{"formula": "Zn₂NCl", "sg": "R3m", "case": "+2% biaxial strain parallel to (0001)", "xc": "PBE+D3(BJ)", "cell volume per atom [A^3/atom]": 17.0}
{"formula": "Cu₃Cl₂Br", "sg": "I4/mmm", "xc": "GGA-PBEsol", "cell volume per atom [A^3/atom]": 16.5}
{"formula": "defect pyrochlore TaAgO₃", "xc": "MACE-MPA-0 (machine-learned potential)", "cell volume per atom [A^3/atom]": 14.6, "measured": "TaAgO3 (R3c): volume = 12.10 Å³/atom (diffraction)"}
{"formula": "Si5C3Ge2", "sg": "R3m", "xc": "GGA-PBEsol", "cell volume per atom [A^3/atom]": 15.3}
{"formula": "PtNiGeSi", "sg": "Pmn21", "xc": "DFT-LDA", "cell volume per atom [A^3/atom]": 13.9}
{"formula": "Ti₈Si₅Ge₃", "sg": "P2/m", "case": "+1.5% biaxial strain parallel to (001)", "xc": "PET-MAD-S 1.6 (machine-learned potential)", "cell volume per atom [A^3/atom]": 15.3}
{"formula": "K2BiNbO6", "sg": "Fm-3m", "xc": "GGA-PBEsol", "cell volume per atom [A^3/atom]": 13.5}
{"formula": "WSe₃", "sg": "P4/ncc", "xc": "PBE+D3(BJ)", "cell volume per atom [A^3/atom]": 27.9}